r²SCAN+rVV10 gives a sheet of Sb2S3 in R-3m (3 layers) a valence band maximum below the vacuum level of 5.6 eV. vdW-DF-cx predicts that the (110) surface of LuNaSSe in I41md (11.9 Å film) has a valence band maximum below the vacuum level of 4.8 eV. HSE06@PBE predicts that the (010) surface plane of monoclinic ordered Ga<sub>0.4</sub>Al<sub>0.6</sub>P<sub>0.6</sub>As<sub>0.4</sub> in Cm (film 7.8 angstroms in thickness) has a valence band maximum below the vacuum level of 5.9 eV. PBE predicts that the (100) surface plane of monoclinic ordered In<sub>0.5</sub>Ga<sub>0.5</sub>Se<sub>0.5</sub>Te<sub>0.5</sub> in C2 (film 8.4 angstroms in thickness) has a valence band maximum below the vacuum level of 4.9 eV. HSE06@PBE predicts that the (11-20) surface of beta-NaS in P63/mmc (4.5 Å film) has a valence band maximum below the vacuum level of 4.6 eV. Measurements on SiO2 (amorphous) find an ionisation energy of 9.4 eV. RPBE+D3 gives the (0001) surface plane of alpha-quartz silicon(IV) oxide (film 5.5 angstroms in thickness) a valence band maximum below the vacuum level of 8.2 eV. PBE+D3(BJ) gives a freestanding sheet of ordered AlTe<sub>0.5</sub>Se<sub>0.5</sub> (remark: doubtful) a valence band maximum below the vacuum level of 5.2 eV. RPBE gives the (110) surface of Ge2Si3 in C2/m (7.7 Å film, hydrogen-capped) a valence band maximum below the vacuum level of 4.8 eV. rev-vdW-DF2 gives a sheet of InGaSSe in R3m (4 layers) (remark: doubtful) a valence band maximum below the vacuum level of 6.3 eV. PBE predicts that the (11-20) surface plane of trigonal ordered CuIn<sub>0.5</sub>Al<sub>0.5</sub>O<sub>2</sub> in P-3m1 (film 6.2 angstroms in thickness) has a valence band maximum below the vacuum level of 4.8 eV. r2SCAN predicts that the (010) surface plane of orthorhombic titanium orthosilicate in Pmc2<sub>1</sub> (film 15.3 angstroms in thickness) has a valence band maximum below the vacuum level of 6.8 eV. AM05 gives the (10-10) surface plane of NiAs-type magnesium telluride (film 7.3 angstroms in thickness) a valence band maximum below the vacuum level of 5.6 eV. optB88-vdW gives the V<sub>S</sub><sup>0</sup> defect (site 1 of 5) in a sheet of ordered Sc<sub>2</sub>Se<sub>0.5</sub>S<sub>2.5</sub> (cell size N<sub>atoms</sub> = 30) (remark: doubtful) a valence band maximum below the vacuum level of 5.5 eV. r2SCAN predicts that the (110) surface plane of tetragonal ordered Zn<sub>0.5</sub>Cd<sub>0.5</sub>O in P4/mmm (film 4.5 angstroms in thickness) has a valence band maximum below the vacuum level of 4.8 eV. LDA predicts that the (11-20) surface of K2ClBr in R-3m (4.4 Å film) has a valence band maximum below the vacuum level of 6.1 eV. PBE+D3(BJ) predicts that a sheet of WMoSe4 in C2/m (1 layer) has a valence band maximum below the vacuum level of 5.2 eV. r²SCAN+D3(BJ) gives a 2D slab of Sb2SSeTe in R3m, rhombohedral (3 layers thick) (remark: doubtful) a valence band maximum below the vacuum level of 5.0 eV. PBE predicts that the (100) surface of HfTiO4 in I-4m2 (7.8 Å film) has a valence band maximum below the vacuum level of 6.9 eV. r2SCAN predicts that the (11-20) surface plane of trigonal ordered Mg<sub>0.5</sub>Zn<sub>0.5</sub>O in P3m1 (film 9.9 angstroms in thickness) has a valence band maximum below the vacuum level of 5.8 eV. PBEsol gives the (110) surface of Ba2YTaO6 in Fm-3m (8.9 Å film) a valence band maximum below the vacuum level of 5.3 eV. PBE gives the (001) surface plane of rock-salt rubidium fluoride (film 11.5 angstroms in thickness) a valence band maximum below the vacuum level of 5.7 eV. Experiment gives Sb2Se3 (orthorhombic, Pbnm setting, Pnma) an ionisation energy of 5.13 eV ((100) face, XPS valence band edge and secondary electron cut-off). LDA gives a sheet of Sb2Se3 in Pnma (2 layers) a valence band maximum below the vacuum level of 5.2 eV. r2SCAN gives the (100) surface plane of tetragonal digallium pentatelluride in I4/m (film 7.9 angstroms in thickness) a valence band maximum below the vacuum level of 5.6 eV. PBE0@PBE gives the (001) surface of Al2Ge2O7 in C2/c (9.1 Å film) a valence band maximum below the vacuum level of 9.8 eV.